vdW-DF2 gives KNbO₃ [P4mm] (+1.8% shear, axes [110] and [001]) (remark: doubtful: the cells may differ in a second way, such as a distortion that only some of them made, so their differences needn't come from the stated change) a conduction-band effective mass of 0.58 m₀.
PBEsol gives Co2PtTiSi2 [P-4m2] a volume of 14 Å3/atom.
r²SCAN predicts that Ba₃Ag₂P₄ [C2/m] (remark: doubtful) has an electronic density of states near the Fermi level (within about 0.2 eV) of 0.331 states/eV per atom.
PBEsol predicts that MoPt2-type VNi₂ has a volume of 11 Å3/atom. Experiment gives it a volume of 11.57 Å³/atom (diffraction).
r²SCAN gives PuRu₃C [Pm3̄m] an electronic density of states near the Fermi level (within about 0.2 eV) of 0.512 states/eV per atom, a spin polarisation near the Fermi level of 26.01 % and a maximum local spin moment of 4.417 μ_B.
LAK predicts that AlGaBr₆ [Fm3̄m] has a calculated E_gap of 0.0 eV.
HSE12s predicts that CoPd₂ [C2/m] (spin-polarized, FM) has a magnetization M of 1.0 μB per atom.
WC gives Bi₂Ir₂O₇ pyrochlore (biaxial ε_∥ = -0.75%, (111) plane) a volume of 12 Å3/atom.
HSE06+D3(BJ) predicts that CdI2-type SiS₂ [P3̄m1] has a calculated E_gap of 2.3 eV.
LDA gives KAu₂PO₄ [I4̄2m] an electronic density of states near the Fermi level (within about 0.2 eV) of 0.108 states/eV per atom.
r²SCAN gives Ni₂PtMn [Pmmm] (remark: doubtful) a magnetization M of 0.0 μB per atom.
SevenNet-l3i5 (machine-learned potential) predicts that Zr₈SiC₃ [R3̄m] has a K_0 of 101 GPa.
r²SCAN gives Hf₂CAs [P6₃/mmc] (biaxial ε_∥ = -2%, (0001) plane) an a-axis length of 3.379 Å, a c of 12.49 Å, a density ρ of 11.94 g/cm3, an avg. NN distance r_NN of 2.412 Å, a shortest Hf–neighbor distance in the first coordination shell of 2.314 Å and a longest Hf–neighbour distance in the first coordination sphere of 2.314 Å.
r²SCAN gives BaCdZn2 [R3m] a volume of 27 Å3/atom.
LDA predicts that HgPb3Se2Te2 [R3m] (remark: doubtful) has a hole conductivity effective mass (directional harmonic mean) of 0.446 m₀.
vdW-DF-cx gives Hf₂SnGeO₈ [Imm2] a calculated E_gap of 1.9 eV.